Simulation summary

1. Ba3Cu2Al7 in R-3m: DFT (r2SCAN) mean Ba Bader volume 26.0 Å3, mean Cu Bader volume 22.4 Å3, mean Al Bader volume 21.1 Å3
2. Ta2SnB in P63/mmc, No. 194: DFT (r2SCAN) interband contribution to ε2 at 3 eV 15, interband contribution to ε2 at 5 eV 14
3. YbCuGe in P63/mmc: DFT (r2SCAN) volume per atom 19.1 Å^3/atom; vs experimental value: YbCuGe (P63mc): volume 18.04 Å³/atom (diffraction)
4. LiPuF4 in I41/a, No. 88: r²SCAN shifted to the HSE06 gap direct absorption onset at α = 1 μm⁻¹ 3.90 eV, theoretical absorption edge offset above Eg 0.18 eV, direct absorption onset at α = 10 μm⁻¹ 6.85 eV, α_dir(589 nm) 0.00 per μm, theoretical maximum power conversion efficiency of a 0.5 μm thick solar cell from direct absorption 0.1 %